According to PBEsol, ordered Sn$_{0.25}$Si$_{0.75}$ (No. 187) (same cell size and shape as GeSi$_3$) has a density of states N(E) averaged over approximately E$_F$ ± 0.2 eV of 0.135 states/eV per atom.
According to HSE06, ScVO4 (P2/c) (-2.4% uniaxial strain along [010]) has a calculated min. direct gap of 3.574 eV. As measured, unstrained ScVO4 (I41/amd) has an optical gap of 3.49 eV (77 K, lowest band of the luminescence excitation spectrum).
At the mBJ level, MoBiN$_3$ (No. 63) (-3% (001) biaxial strain, out-of-plane dimension fixed) shows a calculated min. direct gap of 1.593 eV.
According to LDA+U, BNbO$_4$ (No. 82) has a polycrystalline shear modulus in the Voigt-Reuss-Hill approximation of 35.44 GPa, an isotropic Young's modulus in the Voigt–Reuss–Hill (VRH) scheme of 98.12 GPa, an elastic stiffness c11 of 195.1 GPa, an elastic stiffness c12 of 103.2 GPa and an elastic stiffness c13 of 125.8 GPa.
According to DD-r²SCANH, La$_4$O$_4$TeS (No. 65) has a calculated min. direct gap of 3.953 eV.
At the vdW-DF2 level, Li$_2$Rb$_2$OBr$_2$ (No. 139) shows a calculated min. direct gap of 1.790 eV.
According to MS-PBEl, ditantalum silicide (No. 164) has a calculated VBM–CBM gap of 0.00 eV. When Ta2Si (I4/mcm) is measured, the band gap is 0 eV (metallic, no gap).
According to HSE06, InCuAuHf (No. 216) (remark: doubtful: it includes the strain energy of another functional's geometry) has an E$_f$ of -0.32 eV/atom.
According to PBEsol, GaIn3N4 (R-3m) has a volume of 11.7 Å^3/atom.
At the LDA level, MgCN2 (C2/m) shows a calculated VBM–CBM gap of 3.54 eV.
According to LDA, CaK$_2$H$_3$F (No. 71) (ε$_{biax}$ = +0.5% in the (001) plane) has a strain energy per atom of 0.222 meV atom⁻¹ and an average in-plane stress (σ$_{xx}$ + σ$_{yy}$)/2 (tensile > 0) of 0.396 GPa.
According to r²SCAN+rVV10, Zn2Ga2S5 (P-3m1) has a calculated min. direct gap of 1.567 eV.